First-principles data

- tavorite-type LiCoSO4F: PBEsol+DMFT largest lasting moment of a d shell in the paramagnet 2.895 μB, largest instantaneous moment of a d shell 2.914 μB
- beta-MgMoO4, Se at the Mg position (site 1 of 2), site fraction 1/8: r2SCAN (remark: doubtful) calculated widest gap near the Fermi level 1.951 eV; vs experiment: MgMoO4 (C2/m): optical gap 4.97 eV (the energy at which the edge's Urbach tails converge, from 100 to 500 K, by optical absorption, on a single crystal)
- In2Ga4PAs5 (P3m1, no. 156), Pb at the In position (next to 1 As and 3 P), Pb doping level: 25%: HSE06 (remark: doubtful: the cell isn't fully relaxed) calculated gap between filled and empty levels 0.000 eV, net spin moment of the cell 1 μB, largest spin moment on one atom 0.218 μB
- CaNi3Si2 (P6/mmm), Zr substituting for Ca, 1 in 6: r2SCAN lattice constant a 5.152 Å, lattice constant c 3.561 Å, mean distance from the doped site to its 18 nearest neighbours 3.021 Å, change in volume per atom -1.098 %
- Ba4P2O (Cmce), (110) surface, 9.7 Å film: HISS+SOC calculated smallest direct gap 1.559 eV
- ZrPtGe (Pnma, no. 62), (010) slab, 7.9 Å thick: PET-OMAD-S (machine-learned potential) surface energy 2.1 J/m2
- H2CuSeO5 (P-1, no. 2), neutral H vacancy (site 2 of 2), 36 atoms per supercell, pure elements as reference: SevenNet-0 (machine-learned potential) formation energy 2.3 eV
- Ba2SnTiO6 (Fm-3m): r2SCAN lattice constant a 8.132 Å